First-principles data

Ag2Al2Co [Fmmm, no. 69] was studied in DFT (PBEsol), where its density equals 7.226 g/cm³, its average distance from each atom to its closest neighbor equals 2.735 Å and its mean nearest-neighbour (NN) distance of silver for a coordination number of 12 equals 2.760 Å.

A P dopant on a Se site in BeCu2GeSe4 [I-42m, no. 121] (1 in 16) was studied in HSE12, where its density of states N(E) averaged over approximately E_F ± 0.4 eV equals 0.147 states/eV per atom.

Within r²SCAN+SOC, the neutral Rh vacancy (next to 2 Pt, 6 Rh and 4 V) in PtRh2V [Ama2, no. 40] (32-atom cell, from the pure elements) (remark: doubtful: it includes the strain energy of another functional's geometry) is found to have a ΔE_f of 2.1 eV.

A neutral Al vacancy (next to 6 Al and 6 Mo) in Nb3Mo3Al2C4 [P3m1] (48-atom cell, from the pure elements) was studied in HSE06 hybrid DFT (remark: doubtful: it includes the strain energy of another functional's geometry), where its ΔE_f equals 1.8 eV.

Within DFT (PBEsol), gallium arsenate(110) surface [C222_1, no. 20] (5.0 Å film) is found to have a γ_surf of 0.4 J/m².

Measurements on CsSnCl3 (Pm-3m) find an electron affinity of 3.47 eV (film, IPES aligned with DFT DOS). Within DFT (PBEsol), monoclinic cesium tin chloride(001) surface [P2_1/c, no. 14] (7.7 Å film) is found to have a CBM depth below vacuum of 3.0 eV.

AlCu4Ti2W(010) surface [P2_1/m, no. 11] (8.3 Å film) was studied in DFT (PBEsol), where its γ_surf equals 2.2 J/m².

Within r2SCAN meta-GGA, a Sn dopant on a Ga site in GaZnZr4 [I422, no. 97] (1 in 4) is found to have a density of states N(E) averaged over approximately E_F ± 0.4 eV of 1.123 states/eV per atom.

The (001) surface of Y5Ir2 [C2/c] (7.1 Å film) was studied in v2-sregTM, where its density of states N(E) averaged over approximately E_F ± 0.2 eV equals 1.037 states/eV per atom.

Within r2SCAN meta-GGA, Al2C2MoNb3(11-20) surface [P3m1, no. 156] (6.1 Å film) is found to have a work function of 3.6 eV.

Within r2SCAN meta-GGA, Ni substituting for Au in Cs5AuAs2 [R-3m] (1 in 4) (remark: doubtful: the run may have ended in a false, metastable or unconverged electronic or spin state) is found to have a substitution energy E_sub of 1.5 eV.

Within HSE06 hybrid DFT, a Sn dopant on a Bi site in Ag4BiSb [F-43m, no. 216] (1 in 4) (remark: doubtful) is found to have a density of states N(E) averaged over approximately E_F ± 0.4 eV of 0.337 states/eV per atom.

SbSc2Se [R-3m, no. 166] was studied in DFT-LDA, where its density of states N(E) averaged over approximately E_F ± 0.4 eV equals 0.493 states/eV per atom.

Within DFT (PBEsol), a neutral Mg vacancy in MgScHfFe [P4mm] (32-atom cell, from the pure elements) is found to have a ΔE_f of 1.4 eV.

Within r2SCAN meta-GGA, La2Pd6Zn [P-3m1, no. 164] is found to have a unit cell dimension a of 5.766 Å, a c lattice constant of 5.912 Å, a density of 9.576 g/cm³, an average distance from each atom to its closest neighbor of 2.616 Å and a minimum distance between any two atoms of 2.516 Å.

B2C2Sr(100) surface [P4/mbm, no. 127] (5.4 Å film) was studied in DFT (PBEsol), where its γ_surf equals 2.2 J/m².